DFT results

At the HSEsol level, InGaZnO$_{4}$ (space group R3m, rhombohedral) (+1% biaxial strain parallel to (10$\bar{1}$0)) shows a computed energy band gap of 2.74 eV. As measured, unstrained InGaZnO4 (phase not stated) has a band gap of 3.4 eV.

At the r2SCAN+rVV10 level, Sc$_{4}$AsSb$_{2}$Bi (space group P2/m, monoclinic) shows a computed energy band gap of 0.00 eV.

At the BLYP level, cubic CsCdCl$_{3}$ (+3% biaxial strain parallel to (001)) shows a computed energy band gap of 1.30 eV. Experimentally, unstrained CsCdCl3 (P63/mmc) has an optical gap of 4.75 eV (optical absorption).

At the HSE06 hybrid DFT level, Ga5AlP4As2 (space group P3m1) (+2% uniaxial strain along [11-20], other dimensions held) shows a computed energy band gap of 1.10 eV.

According to N12, Bi$_{3}$InS$_{6}$ (space group R3m, rhombohedral) (+4.5% (0001) biaxial strain, out-of-plane dimension fixed) has a computed energy band gap of 0.85 eV.

At the r2SCAN+rVV10 level, Cd$_{2}$Mn$_{3}$SSe$_{4}$ (space group R3m, rhombohedral) (remark: not the ground state) shows a computed energy band gap of 0.59 eV.

According to HSE06 hybrid DFT, Pb4CdSTe4 (space group R-3m) has a computed energy band gap of 0.88 eV.

According to HSE06 hybrid DFT, Co$_{6}$ZnGaSn$_{4}$ (space group P6/mmm, hexagonal) has a computed energy band gap of 0.00 eV.

According to r2SCAN0, HgBiOSe (space group C2, monoclinic) has a computed energy band gap of 2.38 eV.

According to DD-r2SCANH, ZnTe (space group F$\bar{4}$3m, cubic) has a computed energy band gap of 2.50 eV. In experiments on it, the band gap is 2.26 eV.

According to DFT-LDA, Ba$_{2}$STe (space group R3m, rhombohedral) has a computed energy band gap of 2.03 eV.

At the ωB97X level, Al4NP3 (space group P-4m2) (on the lattice of Ga4NP3) shows a computed energy band gap of 6.46 eV.

According to DFT (PBEsol), HfNb$_{3}$S$_{6}$ (space group R$\bar{3}$, rhombohedral) has a computed energy band gap of 0.31 eV.

At the PBE0 level, half-Heusler TiIrAs (+0.5% biaxial strain parallel to (001)) shows a computed energy band gap of 2.18 eV.

At the HSE06 hybrid DFT level, RbIn$_{2}$TlSe$_{4}$ (space group P$\bar{6}$m2, hexagonal) (+1% biaxial strain parallel to (10$\bar{1}$0)) shows a computed energy band gap of 1.37 eV.

At the vdW-DF2 level, MoRu$_{4}$Co (space group R3, rhombohedral) (+0.8% biaxial strain parallel to (0001)) shows a computed energy band gap of 0.00 eV.

According to HISS+SOC, In$_{4}$LiI$_{5}$ (space group R$\bar{3}$m, rhombohedral) has a computed energy band gap of 1.52 eV.

According to HSE06 hybrid DFT, Ga4Al3PAs6 (space group R3m) has a computed energy band gap of 1.80 eV.

At the HSE06 hybrid DFT level, CrNi$_{5}$ (space group P$\bar{6}$2m, hexagonal) shows a computed energy band gap of 0.00 eV.

At the DFT (PBEsol) level, HfCrAg (space group P4/nmm) shows a computed energy band gap of 0.00 eV.

At the r2SCAN-L level, Mg$_{2}$Zn$_{2}$S$_{3}$Se (space group Pm, monoclinic) (+1.6% uniaxial strain parallel to [010]) shows a computed energy band gap of 2.66 eV.

At the HSE06 hybrid DFT level, ZnSiPSb (space group Cc, monoclinic) (+1.5% (001) biaxial strain, out-of-plane dimension fixed) shows a computed energy band gap of 1.43 eV.

According to PBEsol+DMFT, Ta3OsRu2Fe3Zn3 (space group Imm2) has a computed energy band gap of 0.00 eV.

At the HSE06 hybrid DFT level, Be (space group P6$_{3}$/mmc, hexagonal) (+5.4% [0001]/[11$\bar{2}$0] shear strain) shows a computed energy band gap of 0.00 eV. Experimentally, unstrained Be (P63/mmc) has a band gap of 0 eV (a metal, no gap).